formula, space group, functional, remark, net magnetic moment [μB per atom], lab value
pyrite-type MnTe2, Pa-3, optB88-vdW, in its own antiferromagnetic order, 0.00, -
Ga4Mn, Im-3m, revPBE+D3, in its own antiferromagnetic order, 0.00, -
Ga3Sc5, P6_3/mcm, optB88-vdW, -, 0.00, -
chromium tetraphosphide (CrP4), C2/c, HSE06 hybrid DFT, in its own antiferromagnetic order, 0.00, -
orthorhombic Fe2CuS3, -, optB88-vdW, in its own antiferromagnetic order, 0.00, -
Ti2Na2As2O, I4/mmm, PBE0, in its own antiferromagnetic order, 0.00, -
rutile chromium(IV) oxide, P4_2/mnm, RPBE, -, 0.67, saturation moment per atom 0.667 μB (rutile)
CuCrO2, R-3m, r²SCANh, in its own antiferromagnetic order, 0.00, -
FeSb2O4, P42/mbc, revPBE, in its own antiferromagnetic order, 0.00, -
Co3CeB2, P6/mmm, LAK, -, 0.00, -
calcite-type FeBO3, R-3c, rev-vdW-DF2, in its own antiferromagnetic order, 0.00, -
cobalt monoboride (CoB), Pnma, HSEsol, -, 0.00, -
chalcopyrite FeAgSe2, -, rev-vdW-DF2, in its own antiferromagnetic order, 0.00, -
L12 TaRh3, Pm-3m, GGA-PBE, -, 0.00, -
L12 Ni3Fe, Pm-3m, optB88-vdW, -, 1.19, saturation moment per atom 1.183 μB (magnetic induction)
Ga3Ce3Ge2O10S3, P-62c, HSE06 hybrid DFT, -, 0.14, -